Simulation summary

[WC] CrPb in P6₃/mmc (remark: not the ground state): magnetic moment = 1.75 μB per atom
[DFT-r2SCAN] CsKNi₂F₆ in P4/mmm: magnetic moment = 0.00 μB per atom
[DFT-PBE] Sc₂Os₃Co₂C₄ in Pbam: magnetic moment = 0.00 μB per atom
[DFT-r2SCAN] Co8Si3Ge in Pm: magnetic moment = 0.53 μB per atom
[SCAN] Ti₂YScO₆ in P3m1, at 3 GPa: magnetic moment = 0.20 μB per atom
[DFT-PBEsol] antiperovskite Fe3RhN in Pm-3m: magnetic moment = 1.60 μB per atom; vs experimental value: net moment = 1.66 μB/atom (from the saturation magnetisation)
[DFT (LDA)] MnAs in P63/mmc: magnetic moment = 1.20 μB per atom; vs experimental value: saturation moment per atom = 1.7 μB (NiAs type, extrapolated to 0 K, magnetization)
[DFT-PBEsol] CoNiAl2 in P4/mmm: magnetic moment = 0.12 μB per atom
[DFT-r2SCAN] fcc cobalt metal: magnetic moment = 1.84 μB per atom; vs experimental value: saturation moment per atom = 1.7 μB (fcc, approximate value)
[DFT-PBE] Mg₂Mn₂N in P4/mmm, +1.5% uniaxial strain along [100] (remark: not the ground state): magnetic moment = 0.90 μB per atom
[BLYP] Ni₃Fe in Pmmn: magnetic moment = 1.13 μB per atom; vs experimental value: Fe0.25Ni0.75 (Pm-3m): saturation moment per atom = 1.22 μB (single crystal, 300 K, atomically ordered, volume magnetization)
[LDA (VWN)] Er in Fm-3m (remark: not the ground state): magnetic moment = 2.24 μB per atom; vs experimental value: Er (P63/mmc): saturation moment per atom = 9.1 μB (low-temperature saturation magnetization)